When CdHgZn3S5 (R3m) is calculated with DFT (r2SCAN), the CBM effective mass is 0.16 m₀.

When trigonal AuCuSn2 (P-3m1) (ε_[1-100] = +0.75%, uniaxial) is calculated with DFT (PBE), the ΔE vs. the undeformed cell is 0.046 meV atom⁻¹ and the σ (uniaxial, tension positive) is 0.248 GPa.

We ran PET-OMat-S (machine-learned potential) on Zr6FeTe2 (P-62m) (-1.5% uniaxial strain along [1-100]) and found that its ΔE vs. the undeformed cell is 1.402 meV atom⁻¹ and its σ (uniaxial, tension positive) is -1.437 GPa.

When trigonal tellurium is calculated with DFT (LDA), the volume is 31.1 Å³ per atom. As measured, Te (P3121) has a volume of 34.00 Å³/atom (diffraction).

When orthorhombic Ag5CuIn2 (Pmm2) (ε_[010] = +3%, uniaxial) is calculated with DFT (PBE), the maximum distance from In to its first-shell neighbors is 3.041 Å and the average lateral strain is -1.212 %.

When trigonal Ga5AlN6 (P3m1) (+1% uniaxial deformation along [11-20], cell otherwise fixed) is calculated with DFT (PBEsol), the harmonic mean of the directional hole effective masses is 0.522 m₀, the ΔE vs. the undeformed cell is 1.182 meV atom⁻¹ and the σ (uniaxial, tension positive) is 3.494 GPa.

We ran DFT (PBEsol) on hexagonal FeHI (P63/mmc) (remark: not the ground state; without LO-TO splitting) and found that its highest optical phonon frequency at Γ is 1984 cm-1.

We ran RPBE on anatase hafnium oxide and found that its volume is 14.7 Å³ per atom. As measured, HfO2 (P21/c) has a volume of 11.53 Å³/atom (diffraction).